Simulation summary

DFT-r2SCAN gives Ag$_{2}$SSe$_{2}$Sn (space group Cmc2$_{1}$, orthorhombic) (remark: without LO-TO splitting) a highest-frequency Γ mode without LO–TO splitting of 296 cm^-1.
EAM (force field) gives Pd$_{2}$Ti (space group I4/mmm, tetragonal) (+1% [100] uniaxial strain) (remark: without LO-TO splitting) a highest-frequency Γ mode without LO–TO splitting of 232 cm^-1.
DFT-r2SCAN predicts that AlCTi$_{3}$ (space group Pm-3m, cubic) (-1.2% equibiaxial strain in (001)) (remark: without LO-TO splitting) has a highest-frequency Γ mode without LO–TO splitting of 730 cm^-1.
DFT-r2SCAN predicts that Sc2GaN3 (space group P3m1) (on the lattice of In2GaN3) (remark: without LO-TO splitting) has a highest-frequency Γ mode without LO–TO splitting of 641 cm^-1.
MACE-MPA-0 (machine-learned potential) gives AgCo$_{3}$Mo$_{2}$ (space group P-6m2, hexagonal) (remark: without LO-TO splitting) a highest-frequency Γ mode without LO–TO splitting of 188 cm^-1.
DFT-r2SCAN predicts that BiGa$_{4}$PSb$_{2}$ (space group Pmm2, orthorhombic) (remark: without LO-TO splitting) has a highest-frequency Γ mode without LO–TO splitting of 331 cm^-1.
PET-MAD-S 1.6 (machine-learned potential) gives AsMoP (space group Cmc2$_{1}$, orthorhombic) (remark: without LO-TO splitting) a highest-frequency Γ mode without LO–TO splitting of 382 cm^-1.
MACE-MPA-0 (machine-learned potential) predicts that Zr2InN (space group R3m) (remark: without LO-TO splitting) has a highest-frequency Γ mode without LO–TO splitting of 428 cm^-1.
DFT-r2SCAN predicts that KYS2 (space group R-3m) (+1% biaxial strain in the (11-20) plane) (remark: without LO-TO splitting) has a highest-frequency Γ mode without LO–TO splitting of 271 cm^-1.
DFT-PBEsol predicts that Mo$_{2}$N$_{3}$V (space group Amm2, orthorhombic) (remark: without LO-TO splitting) has a highest-frequency Γ mode without LO–TO splitting of 618 cm^-1.
DFT-PBEsol predicts that D019 Ni$_{3}$Sn ((10-10) in-plane biaxial strain of +1.6%, no out-of-plane cell relaxation) (remark: without LO-TO splitting) has a highest-frequency Γ mode without LO–TO splitting of 252 cm^-1.
PET-OMat-S (machine-learned potential) gives In2Al2SbAs3 (space group P-4m2) (remark: without LO-TO splitting) a highest-frequency Γ mode without LO–TO splitting of 340 cm^-1.
DFT-r2SCAN gives Sr$_{2}$CuO$_{3}$ (distrontium copper trioxide) (space group Immm, orthorhombic) (-1% equibiaxial strain in (010)) (remark: without LO-TO splitting) a highest-frequency Γ mode without LO–TO splitting of 508 cm^-1.
r²SCAN+D3(BJ)-ATM gives HKRb$_{2}$Te (space group P4/mmm, tetragonal) (+3% uniaxial deformation along [100], cell otherwise fixed) (remark: without LO-TO splitting) a highest-frequency Γ mode without LO–TO splitting of 730 cm^-1.
DFT-PBEsol gives AgCuPS$_{4}$ (space group I-4, tetragonal) (-1.5% equibiaxial strain in (001)) (remark: without LO-TO splitting) a highest-frequency Γ mode without LO–TO splitting of 525 cm^-1.
SevenNet-l3i5 (machine-learned potential) predicts that TiZnAl (space group P-6m2) (remark: without LO-TO splitting) has a highest-frequency Γ mode without LO–TO splitting of 345 cm^-1.
DFT-PBEsol predicts that AuKSe$_{2}$ (space group P4/mbm, tetragonal) ((100) in-plane biaxial strain of -3%, no out-of-plane cell relaxation) (remark: without LO-TO splitting) has a highest-frequency Γ mode without LO–TO splitting of 236 cm^-1. In the lab, unstrained AuKSe2 (P4/mbm) shows a highest zone-centre phonon of 231 cm⁻¹ (far-infrared absorption).
r²SCAN+rVV10 predicts that Sn2SSe3 (space group P-3m1) (remark: without LO-TO splitting) has a highest-frequency Γ mode without LO–TO splitting of 299 cm^-1.
DFT-r2SCAN predicts that Ni$_{5}$Ta (space group Cmmm, orthorhombic) ((001) in-plane biaxial strain of -2.25%, no out-of-plane cell relaxation) (remark: without LO-TO splitting) has a highest-frequency Γ mode without LO–TO splitting of 304 cm^-1.
DFT-r2SCAN predicts that O$_{6}$Sc$_{2}$Sr$_{3}$ (space group I4/mmm, tetragonal) (+2.4% equibiaxial strain in (001)) (remark: without LO-TO splitting) has a highest-frequency Γ mode without LO–TO splitting of 698 cm^-1.
DFT (LDA) gives HfPt2Si2 (space group I4/mmm) (remark: without LO-TO splitting) a highest-frequency Γ mode without LO–TO splitting of 592 cm^-1.
DFT-PBEsol gives SnCSi (space group Imm2) (remark: without LO-TO splitting) a highest-frequency Γ mode without LO–TO splitting of 601 cm^-1.
Stillinger-Weber (force field) predicts that Cd$_{3}$SSe$_{4}$Zn$_{2}$ (space group Imm2, orthorhombic) (+1.5% equibiaxial strain in (001)) (remark: without LO-TO splitting) has a highest-frequency Γ mode without LO–TO splitting of 363 cm^-1.
r²SCAN+D3(BJ) predicts that IO$_{2}$F (iodine dioxide fluoride) (space group Cc, monoclinic) ((010) in-plane biaxial strain of +3%, no out-of-plane cell relaxation) (remark: doubtful: it relaxed to a cell whose proportions differ from the given one's by over 8%; without LO-TO splitting) has a highest-frequency Γ mode without LO–TO splitting of 893 cm^-1.